First-principles data

compound & symmetry & case & functional & remark & result & measured \\
\hline
Hf5CoSn3 & P63/mcm & - & DFT (PBE) & - & largest spin moment on one atom 0.000 μB & - \\
CoZnTe2 & P-4m2 & - & r2SCAN meta-GGA & - & largest spin moment on one atom 2.073 μB & - \\
Lu2VAl8 & P4/mmm & - & DFT (PBE) & - & largest spin moment on one atom 0.160 μB & - \\
rhombohedral Ba2 Nd1 O6 Sb1 & R-3 & uniaxial strain ε = -2.4% along [0001] & r²SCAN+D3(BJ) & 4f moments left out & largest spin moment on one atom 0.000 μB & - \\
tetragonal Ce1 Cu2 Ge2 & I4/mmm & (001) in-plane biaxial strain of +1.5% & DFT (PBE) & - & largest spin moment on one atom 0.586 μB; energy relative to the unstrained cell 3.465 meV/atom; mean in-plane stress, positive in tension 2.020 GPa & unstrained Ce1 Cu2 Ge2 (I4/mmm): ordered moment = 1.05 μB (for Ce, in an incommensurate, amplitude-modulated structure, at 1.6 K, by neutron diffraction) \\
trigonal Gd2 O3 & P-3m1 & at the lattice parameters of La2O3 & DFT (PBE) & - & largest spin moment on one atom 6.907 μB & - \\
GdErV2O8 & I-4m2 & - & HSE06 hybrid DFT & - & largest spin moment on one atom 6.892 μB & - \\
orthorhombic Cr1 F7 Na2 Ni1 & Imma & - & r2SCAN meta-GGA & - & largest spin moment on one atom 2.900 μB & - \\
hexagonal Co2 Cr3 O8 & P63mc & - & PBE+U & - & largest spin moment on one atom 2.680 μB & - \\
cubic Mn2 O4 Ti1 & Fd-3m & P = 10 GPa & DFT (PBEsol) & - & largest spin moment on one atom 3.893 μB & Mn2 O4 Ti1 (α, P4122) at ambient pressure: ordered moment = 4.8 μB (for Mn, Mn II and Mn III sites, neutron diffraction) \\
tolbachite (CuCl2) & - & sheared by +1.5% between the [100] and [010] axes & rev-vdW-DF2 & - & largest spin moment on one atom 0.475 μB; energy relative to the unstrained cell 0.187 meV/atom; shear stress 0.156 GPa & unstrained CuCl2 (monoclinic layered, C2/m): ordered moment = 0.5 μB (for Cu, 2 K, neutron powder diffraction) \\
trirutile CoTa2O6 & - & ferromagnetic order & PBEsol0 & - & largest spin moment on one atom 2.722 μB & - \\
triclinic As2 Fe2 K2 O9 & P-1 & - & r2SCAN meta-GGA & - & largest spin moment on one atom 3.970 μB & - \\
rhombohedral Bi1 Fe2 O6 Sc1 & R3 & - & DFT (PBE) & - & largest spin moment on one atom 3.877 μB & - \\
orthorhombic Cr1 F7 Li2 Mg1 & Ima2 & - & r2SCAN meta-GGA & - & largest spin moment on one atom 2.870 μB & - \\
gaspéite (NiCO3) & - & (0001) in-plane biaxial strain of +0.5% & WC & - & largest spin moment on one atom 1.547 μB & NiCO3 (R-3c): ordered moment = 1.9 μB (for Ni, at 4.5 K, by neutron diffraction, on a powder) \\